Simulation summary

rhombohedral yttrium indium gallium nitride Y2In2GaN5 (R-3m, rhombohedral), constrained to the Sc2In2GaN5 lattice
functional: HSE06
calculated E_g: 2.71 eV

monoclinic Gd2Co2Si3Ge3 (C2, monoclinic)
functional: v2-sregTM
total magnetic moment per atom: 1.38 μ_B/atom

trigonal HfV2S4Se2 (P-3m1, trigonal)
functional: LDA
remark: doubtful
average volume per atom: 18.1 Å³ per atom

tetragonal Ti-Rh-Pd compound TiRh2Pd (P4/mmm, tetragonal)
functional: LAK
average volume per atom: 14.9 Å³ per atom

trigonal PbCd2SSe2 (P3m1, trigonal)
functional: PBEsol
frequency of the lowest Γ-point optical mode (negative values denote imaginary frequencies): 51.38 cm⁻¹

Cu2B2Te3S (C2)
functional: PBEsol
formation enthalpy: 0.04 eV/atom

trigonal Ba3CaFeRuO9 (P3m1, trigonal)
functional: r2SCAN
remark: doubtful: two programs disagree under PBEsol
calculated E_g: 0.47 eV

monoclinic Ca4Sn2TeSe5 (C2/m, monoclinic)
functional: MACE-MPA-0 (machine-learned potential)
formation enthalpy: -1.41 eV/atom

cubic indium mononitride (F-43m, cubic), uniaxially strained by -1% along [110]
functional: PET-MAD-S 1.6 (machine-learned potential)
average volume per atom: 15.5 Å³ per atom
observed: unstrained InN (P63mc): volume = 15.39 Å³/atom (diffraction)

B19 VPt (Pmma), -0.8% uniaxial strain along [010]
functional: MACE-MPA-0 (machine-learned potential)
average volume per atom: 14.3 Å³ per atom
observed: unstrained VPt (P4/mmm): volume = 14.08 Å³/atom (diffraction)

trigonal lutetium yttrium oxide Lu5YO9 (P3m1, trigonal)
functional: PBEsol
directionally averaged hole effective mass (harmonic mean): 0.933 m0
modulus of rigidity (Hill average): 48.16 GPa
Hill Young's modulus E_H: 131.4 GPa
elastic stiffness constant C11: 270.2 GPa
elastic stiffness constant C12: 157.2 GPa

V2MoFe (Fm-3m)
functional: HSEsol
calculated E_g: 0.00 eV

tetragonal Mg-Al compound MgAl (P4/mmm, tetragonal)
functional: r2SCAN
average volume per atom: 18.9 Å³ per atom

triclinic MnGa2S2Se2 (P1, triclinic)
functional: vdW-DF-cx+U
maximum local spin moment: 4.552 Bohr magnetons

Sr2CuZnO4 (P4/mmm), +1% biaxial strain in the (001) plane
functional: r2SCAN
remark: without LO-TO splitting
top zone-centre optical mode: 764 cm⁻¹

orthorhombic Co6Zn3Si2Ge (Cmmm, orthorhombic)
functional: r2SCAN
average volume per atom: 11.0 Å³ per atom

triclinic ordered Sr0.5Ca0.5Sb2 (P-1, triclinic), +1% equibiaxial strain in (001), other strain components zero
functional: PBEsol
electronic density of states near the Fermi level (within about 0.4 eV): 0.310 states/eV per atom
energy relative to the unstrained structure: 1.680 meV/atom
average in-plane stress (σ_xx + σ_yy)/2 (tensile > 0): 0.969 GPa

SrCaS2 (R-3m)
functional: PBEsol+D3
frequency of the lowest Γ-point optical mode (negative values denote imaginary frequencies): 136.1 cm⁻¹

triclinic SnGe2Si2C (P1, triclinic)
functional: PBEsol
average volume per atom: 19.0 Å³ per atom

Ca2Sn2AsP (P4mm)
functional: PET-MAD-S 1.6 (machine-learned potential)
modulus of rigidity (Hill average): 29.30 GPa
Hill Young's modulus E_H: 72.49 GPa
elastic stiffness constant C11: 84.81 GPa
elastic stiffness constant C12: 44.21 GPa
elastic stiffness constant C13: 13.64 GPa
elastic stiffness constant C33: 101.5 GPa

Rb2InBiBr5Cl (P1)
functional: r2SCAN
formation enthalpy: -1.45 eV/atom

BaCaAu2P2 (P-3m1)
functional: PET-MAD-S 1.6 (machine-learned potential)
frequency of the lowest Γ-point optical mode (negative values denote imaginary frequencies): 56.41 cm⁻¹

Pb2SnF8 (C2/m)
functional: MS-B86bl
calculated min. direct gap: 4.493 eV

Rh10SnPb (C2/m), -1% uniaxial strain along [100]
functional: r2SCAN
calculated E_g: 0.00 eV